Computed values

- monoclinic C2H6Hg [P2_1/c, monoclinic], at 1.5 GPa: PET-OMat-S+D3(BJ) (machine-learned potential) volume 9.5 Å³/atom
- orthorhombic Pd5Cu [Cmmm, orthorhombic], +0.75% biaxial strain in the (001) plane: DFT-PBEsol volume 14.1 Å³/atom
- tetragonal CsRb2RhO4 [I-4m2, tetragonal], -1% uniaxial strain along [001]: CHGNet 0.3.0 (machine-learned potential) volume 22.8 Å³/atom
- tetragonal Zr4Pd4In2BiSb [I-4, tetragonal]: DFT-HSE06 volume 21.5 Å³/atom
- Pb3P2Se6 [P-3], -1% uniaxial strain along [1-100]: DFT-r2SCAN volume 28.8 Å³/atom
- tetragonal ordered AlP0.2Sb0.8 [I-4, tetragonal], at 3 GPa: PET-MAD-S 1.6 (machine-learned potential) volume 26.1 Å³/atom
- tetragonal PbVO3 [P4/mmm, tetragonal]: PET-OMAD-S (machine-learned potential) volume 11.4 Å³/atom [observed: PbVO3 (P4mm): volume 13.49 Å³/atom (293 K, diffraction)]
- monoclinic Cd2Si2SbPAs2 [C2, monoclinic]: PET-OMAD-S (machine-learned potential) volume 24.3 Å³/atom